First-principles data

| Formula | Space group | Case | lab value | Functional | Remark | Calculated E<sub>g</sub> [eV] |
|---|---|---|---|---|---|---|
| Cs<sub>2</sub>RbKF<sub>4</sub> | P2/m | in the unit cell of Cs<sub>2</sub>RbTlF<sub>4</sub> | - | HSE12s | - | 7.8 |
| Sr2Ca2Zn2BiAs3 | Cm | - | - | DFT-HSE06 | - | 1.0 |
| Mg<sub>4</sub>ZnSSe<sub>4</sub> | R3m | - | - | PBE0 | - | 3.7 |
| Si<sub>5</sub>C | P-6m2 | - | - | DFT (LDA) | - | 0.0 |
| SrCaSi | P4<sub>2</sub>/mmc | - | - | HSE12 | - | 0.8 |
| MgAs<sub>2</sub> | Pna2<sub>1</sub> | - | - | DFT-HSE06 | - | 1.8 |
| SnSi<sub>3</sub> | R3m | - | - | GW (G0W0 from HSE06) | - | 0.8 |
| TiMoCN | Pmm2 | - | - | DFT-HSE06 | - | 0.0 |
| MgCdS2 | R3m | +1% uniaxial strain along [0001] | - | GW (G0W0 from HSE06) | - | 3.5 |
| MgGeSb<sub>2</sub>O<sub>8</sub> | C2/m | - | - | DD-RSH-CAM | - | 4.2 |
| FePtF<sub>6</sub> | R-3 | - | - | DFT-HSE06 | - | 0.0 |
| Ta<sub>2</sub>HfMoP<sub>4</sub> | P3m1 | - | - | DFT-r2SCAN | - | 0.0 |
| Zn<sub>2</sub>Al | C2/m | in the unit cell of Au<sub>2</sub>Al | - | HISS | doubtful: it relaxed to a cell whose proportions differ from the given one's by over 8% | 0.0 |
| Zn<sub>3</sub>Ga<sub>5</sub> | R-3m | - | - | DFT-HSE06 | - | 0.0 |
| Al3PSb2 | I-4m2 | at 1.5 GPa | - | DFT-HSE06 | - | 1.5 |
| Be<sub>2</sub>Zn<sub>2</sub>STe<sub>3</sub> | Pmm2 | - | - | HSE12s | - | 2.3 |
| RuO<sub>4</sub> | I-42m | under 6 GPa | - | N12 | - | 2.1 |
| Ca6S5Se | C2/m | - | - | HISS | - | 3.8 |
| t-LaVO<sub>4</sub> | - | - | LaVO4 (monoclinic monazite, P21/c): band gap = 3.5 eV (powder) | DFT-HSE06 | - | 4.5 |
| HgZn<sub>4</sub>Se<sub>3</sub>Te<sub>2</sub> | Imm2 | - | - | DFT-HSE06 | - | 1.3 |
| BaIrGe | P4/nmm | +1.5% (001) biaxial strain | - | DFT-HSE06 | doubtful: it relaxed to a cell whose proportions differ from the given one's by over 8% | 0.0 |
| CO<sub>2</sub> | R-3c | - | - | r2SCAN+rVV10 | - | 7.2 |
| MoCo | Pmma | - | - | MS1 | - | 0.0 |
| ScTlSnBr6 | P312 | +0.75% uniaxial strain along [1-100] | - | SCAN0 | - | 4.5 |